With HSE06, we obtain for Cu3SbSe4 [#121] a theoretical least direct gap of 0.28 eV. When it is measured, the band gap is 0.31 eV.